formula & space group & system & theory & remark & volume per atom [A^3/atom] & lab value \\
\hline
In$_3$Cu$_2$Ti$_3$ & P-62m & - & GGA-PBEsol & - & 16.9 & - \\
RhCo$_5$Mo$_2$ & Amm2 & ε$_{biax}$ = +1% in the (010) plane & PET-OMat-S (machine-learned potential) & - & 12.2 & - \\
SrBaGeS$_4$ & P2$_1$/m & [100] axis strained uniaxially by -1.6% & r²SCAN & - & 26.6 & - \\
Cd2Mg3S3Se2 & Imm2 & +1.6% biaxial strain in the (010) plane & r²SCAN & - & 25.5 & - \\
Ni$_3$Co$_2$ & Immm & - & PET-OMat-S (machine-learned potential) & - & 10.8 & - \\
Al$_3$Fe$_2$Ce & P6/mmm & - & PET-OMat-S (machine-learned potential) & - & 16.4 & - \\
Re$_2$NbS$_3$Se$_3$ & P3m1 & - & r²SCAN+D3(BJ) & - & 19.6 & - \\
Cu$_4$Ni$_3$Rh & I4/mmm & - & r²SCAN & doubtful & 11.4 & - \\
AlCsAsH & P3m1 & - & LDA & - & 23.3 & - \\
LiIBr2 & R-3m, No. 166 & - & HSE & - & 31.9 & - \\
Ga$_4$Pb$_4$GeS$_{12}$ & P-42$_1$c & - & GGA-PBEsol & - & 23.0 & volume 23.43 Å³/atom (293 K, diffraction) \\
Ga$_4$InPAs$_4$ & R3m & pressurized to 2 GPa & r²SCAN & - & 22.8 & - \\